Computed values

According to r2SCAN+rVV10, tetragonal CuAlSnSe$_4$ (I$\bar{4}$) has a computed minimum direct energy gap of 0.91 eV. According to r²SCAN, hexagonal Ba$_3$CrN$_3$ (P6$_3$/m) has a formation energy of -0.94 eV atom⁻¹. According to G0W0 from r2SCAN, with r2SCAN's spin-orbit correction, Ga3AlSe4 (P63mc) (light: 405, lifetime: 1, gap: G0W0, bands: semilocal) has a computed bandgap of the PV cell absorber of 2.31 eV. At the r²SCAN level, CN (P63/mmc) shows a magnetization M of 0.00 μB/atom. At the HSE06 level, Li2Ti3O7 (P21/m) shows a computed minimum direct energy gap of 4.85 eV. According to the RPA on formation and cohesion (on r2SCAN's orbitals), tetragonal NdFeSi$_3$ (I4mm) has an E$_f$ (RPA) of -0.49 eV atom⁻¹. When Rb2SiS3 (C2/m) is measured, the volume is 29.48 Å³/atom (296 K, diffraction). According to r²SCAN, monoclinic Rb$_2$SiS$_3$ (C2/m) has a mean atomic volume of 30.0 Å³/atom. As measured, VBO3 (R-3c) has a volume of 8.64 Å³/atom (diffraction). At the r2SCAN+U level, calcite-type VBO$_3$ (R$\bar{3}$c) shows a mean atomic volume of 9.0 Å³/atom. According to r²SCAN, monoclinic Sc$_6$SiS$_5$ (C2/m) has a mean atomic volume of 18.2 Å³/atom. According to the RPA on the volume (on r2SCAN's orbitals), MgB2O4 (Pbcn) has a V$_0$ (RPA) of 9.68 Å³/atom. As measured, SrBi2O4 (C2/m) has a density of 7.392 g/cm³ (from XRD lattice parameters). According to r²SCAN, monoclinic SrBi$_2$O$_4$ (C2/m) has a ρ$_{calc}$ of 7.11 g cm⁻³ and a cohesive energy per atom of 4.39 eV atom⁻¹. In the lab, CaMnSi2O6 (C2/c) shows a formation enthalpy of -2947.2 kJ/mol, or -3.0546 eV/atom (clinopyroxene, 298 K). At the r2SCAN+U level, clinopyroxene CaMnSi$_2$O$_6$ shows a formation energy of -3.04 eV atom⁻¹. At the r2SCAN+rVV10 level, tetragonal ZnSe$_2$ (P$\bar{4}$2$_1$m) shows a formation energy of -0.45 eV atom⁻¹. According to r²SCAN, tetragonal Pd$_{15}$PtCd$_4$ (P4/mmm) has a ρ$_{calc}$ of 11.85 g cm⁻³, an E$_{hull}$ (compound itself excluded from the hull) of 16 meV per atom, a cohesive energy per atom of 3.79 eV atom⁻¹ and a total DOS at the Fermi energy of 1.10 per eV per atom. Experiment gives K2MnO4 (Pnma) a formation enthalpy of -1180 kJ/mol (orthorhombic). At the r2SCAN+U level, K2MnO4 (Pnma) shows a formation energy of -1.69 eV atom⁻¹. According to G0W0 from r2SCAN (with r2SCAN's spin-orbit coupling added), Cd5Te4Se (I-4) has a minimum vertical band gap from one-shot GW with spin-orbit coupling of 1.49 eV and a computed G0W0+SOC direct–fundamental gap difference of 0.00 eV. According to r²SCAN, ZrNbCu (P4/nmm) has a shear modulus of 48 GPa and an E-modulus of 130 GPa. At the r²SCAN level, the (103) tetragonal Tc$_2$FeGa$_3$ surface (P4/mmm) shows a γ$_{surf}$ of 1.39 J m-2. According to r2SCAN+rVV10, the (10$\bar{1}$) monoclinic K$_2$TeI$_6$ surface (P2$_1$/c) has a γ$_{surf}$ of 0.19 J m-2. Experiment gives TiS (R-3m) a volume of 14.86 Å³/atom (diffraction). At the r²SCAN level, hexagonal TiS (P$\bar{6}$m2) shows a mean atomic volume of 14.8 Å³/atom. At the r²SCAN level, monoclinic Sr$_5$Si$_2$N$_6$ (C2/c) shows a computed bandgap of 1.83 eV. At the r²SCAN level, tetragonal Ga$_2$GeTe (I$\bar{4}$2d) shows a ρ$_{calc}$ of 5.32 g cm⁻³, an E$_{hull}$ (compound itself excluded from the hull) of -19 meV per atom and a cohesive energy per atom of 3.20 eV atom⁻¹. According to r2SCAN+rVV10, the (101) chalcopyrite ZnGeP$_2$ surface (I$\bar{4}$2d) has a γ$_{surf}$ of 1.09 J m-2. According to a learned potential, at 300 K with vibrations, on a structure that the potential relaxed and DFT didn't, rhombohedral Li$_3$Au$_2$In$_3$ (R3m) has a finite-temperature volume V at 300 K (MLIP, vibrations included) of 17.81 Å³/atom.